| formula | space group | system | measured | theory | remark | computed direct gap E_g,dir [eV] |
|---|---|---|---|---|---|---|
| Zn4S2SeTe | P3m1 | - | - | HSE06@PBE | - | 1.272 |
| rock salt InN | - | - | InN (wurtzite, P63mc): band gap 0.7 eV (298 K, approximate) | LDA+SOC | doubtful: the gap is so narrow that the bands may be crossed or inverted | 0.926 |
| indium gallium aluminum nitride InGaAl2N4 | P3m1 | - | - | GGA-PBEsol | - | 0.894 |
| AlBNP | P-6m2 | - | - | PBEsol+D3(BJ) | - | 0.680 |
| sodium strontium phosphide NaSrP | P-62m | -1% biaxial strain parallel to (0001) | - | HSE06@PBE | - | 2.094 |
| Ge3Si3N8 | C2 | +1% uniaxial strain along [100], other dimensions held | - | GLLB-SC | - | 4.402 |
| copper niobium oxide CuNbO3 | R-3c | - | CuNbO3 (C2/m): smallest direct gap 2.09 eV (powder, diffuse reflectance) | HSE03 | - | 1.129 |
| TiSiO4 | I41md | +0.75% biaxial strain parallel to (100) | - | GGA-PBE | - | 1.556 |